Computed values

Task: estimate the r2SCANh result for Sr2TiSnO6 (space group I4/m) ([100] axis strained uniaxially by -1.6%).
Answer: calculated band gap Eg 4.48 eV

Task: estimate the HSEsol result for NaLiO (space group P63/mmc).
Answer: calculated band gap Eg 5.06 eV

Task: estimate the PBE+D3(BJ) result for Cd2AsCl (space group P3m1) (at a pressure of 6 GPa).
Answer: calculated band gap Eg 0.00 eV

Q: What does DFT (PBE) give for CuGaW2O8 (space group P2) (-3.6% uniaxial strain along [001])?
A: The calculated band gap Eg is 0.70 eV.

Task: estimate the HSE06@PBE result for CdI2-type MgBr2 (ε_biax = +0.5% in the (0001) plane).
Answer: calculated band gap Eg 5.48 eV
In the lab, unstrained MgBr2 (P-3m1) shows a band gap of 8.2 eV.

Task: estimate the GW (G₀W₀@PBE) result for LaLuO3 (space group P3m1) ((0001)-plane biaxial strain: -2.4%, cell clamped out of plane) (remark: doubtful: the result may have an error that comes from the set-up or the analysis).
Answer: calculated band gap Eg 4.36 eV
Measurements on LaLuO3 (Pnma) find an optical gap of 5.6 eV (at an unstated temperature, on a single crystal).

Task: estimate the mBJ result for ScBi2FeO6 (space group R3).
Answer: calculated band gap Eg 2.36 eV

Q: What does HSE06@PBE give for Ca2ZnO3 (space group Immm) (ε_biax = +3.6% in the (001) plane)?
A: The calculated band gap Eg is 3.77 eV.

Q: What does DFT (PBEsol) give for Zr2TiSiO8 (space group Cmm2)?
A: The calculated band gap Eg is 2.16 eV.

Task: estimate the DFT (PBE) result for LaSnPb2 (space group P4/mmm).
Answer: calculated band gap Eg 0.00 eV

Q: What does GW (G₀W₀@PBEsol) give for O3-type NaCoO2?
A: The calculated band gap Eg is 1.72 eV.

Q: What does HSE06@PBE give for Ba2AlTaO6 (space group P4/mmm) (ε_biax = -1% in the (100) plane)?
A: The calculated band gap Eg is 2.74 eV.